When CuZn (space group R-3m) is calculated with PBEsol, the volume is 12.4 Å³/atom. Experimentally, CuZn (Pm-3m) has a volume of 12.77 Å³/atom (diffraction).
We ran PBE on In<sub>4</sub>GaAs<sub>2</sub>Sb<sub>3</sub> (space group R3m) and found that its volume is 32.6 Å³/atom.
When In<sub>2</sub>Bi (space group P6<sub>3</sub>/mmc) is calculated with PW91, the volume is 30.4 Å³/atom.
When MoReS<sub>4</sub> (space group C2/m) is calculated with optB88-vdW, the volume is 18.3 Å³/atom.
We ran PBEsol on NbRuCoAl (space group P4mm) and found that its volume is 13.6 Å³/atom.
We ran LDA on rock-salt AlAs and found that its volume is 17.8 Å³/atom. In the lab, AlAs (F-43m) shows a volume of 22.67 Å³/atom (diffraction).
We ran PBEsol on IrCuGe<sub>2</sub> (space group Pnnm) and found that its volume is 15.6 Å³/atom.
When GeAs (space group P4/mmm) is calculated with PBE, the volume is 20.1 Å³/atom.
We ran PBEsol on Mo<sub>2</sub>AlN<sub>3</sub> (space group R32) and found that its volume is 9.4 Å³/atom.
When Cd2TeSe (space group P-4m2) is calculated with LDA, the volume is 30.2 Å³/atom.
We ran r2SCAN on Ba2S3 (space group I41md) and found that its volume is 29.1 Å³/atom.
We ran r2SCAN on ellisite (Tl3AsS3) (space group R3m) and found that its volume is 27.7 Å³/atom. Experiment gives it a volume of 26.41 Å³/atom (diffraction).
We ran PBE on BaCaTiO<sub>4</sub> (space group I4mm) and found that its volume is 14.2 Å³/atom.
When LuGa<sub>3</sub> (space group Pm-3m) is calculated with PET-MAD-S 1.6 (machine-learned potential), the volume is 17.9 Å³/atom. When LuGa3 (Pm-3m) is measured, the volume is 18.11 Å³/atom (diffraction).
We ran rigid-ion Morse (force field) on SiO<sub>2</sub> (space group Pna2<sub>1</sub>) (remark: doubtful) and found that its volume is 15.1 Å³/atom. Measurements on SiO2 (P3221) find a volume of 12.57 Å³/atom (diffraction).
We ran PBE+D3(BJ) on LiCuHgI4 (space group P222) and found that its volume is 33.8 Å³/atom.
When antiperovskite Sm<sub>3</sub>InN is calculated with r2SCAN, the volume is 25.0 Å³/atom. Experimentally, it has a volume of 23.64 Å³/atom (diffraction).
When Ba<sub>2</sub>ScTaS<sub>6</sub> (space group R-3) is calculated with PET-OMAD-S (machine-learned potential), the volume is 23.2 Å³/atom.
We ran PBE+rVV10L on alpha-Al2O3 (space group R-3c) and found that its volume is 8.7 Å³/atom. Experiment gives Al2O3 (R-3c) a volume of 8.50 Å³/atom (diffraction).
When PdNi<sub>3</sub> (space group Pmmn) is calculated with PET-OMat-S (machine-learned potential), the volume is 12.0 Å³/atom.
When MgSc<sub>2</sub>GeO<sub>6</sub> (space group P2<sub>1</sub>/c) is calculated with PET-OMAD-S (machine-learned potential), the volume is 10.0 Å³/atom.
When Ge<sub>2</sub>Sb<sub>2</sub>Te<sub>5</sub> (space group Cm) is calculated with PET-OMat-S (machine-learned potential), the volume is 32.3 Å³/atom.
We ran r2SCAN on HfMoN<sub>2</sub>O<sub>2</sub> (space group C2/m) and found that its volume is 13.8 Å³/atom.
When Zn2TeSe (space group C2) is calculated with PBE+D3, the volume is 25.8 Å³/atom.
When Cd<sub>2</sub>Zn<sub>2</sub>S<sub>3</sub>Se (space group Pmm2) is calculated with PET-OMat-S (machine-learned potential), the volume is 23.9 Å³/atom.
When B<sub>2</sub>SbAs (space group P-4m2) is calculated with r2SCAN+D3(BJ), the volume is 15.7 Å³/atom.
When Zn<sub>4</sub>SO<sub>3</sub> (space group P-43m) is calculated with PBE, the volume is 14.1 Å³/atom.
When In<sub>2</sub>SeS (space group R3m) is calculated with PBE+D3(BJ), the volume is 27.7 Å³/atom.
We ran r2SCAN on ZrVN<sub>2</sub> (space group R-3m) and found that its volume is 10.4 Å³/atom.
We ran rev-vdW-DF2 on skippenite (Bi<sub>2</sub>Se<sub>2</sub>Te) (space group R-3m) and found that its volume is 31.6 Å³/atom. In the lab, Bi2Se2Te (R-3m) shows a volume of 29.43 Å³/atom (diffraction).
We ran PBEsol on HfZrAu<sub>4</sub> (space group C2/m) and found that its volume is 18.2 Å³/atom.
We ran PBEsol on SnSiGe<sub>2</sub> (space group P3m1) and found that its volume is 24.8 Å³/atom.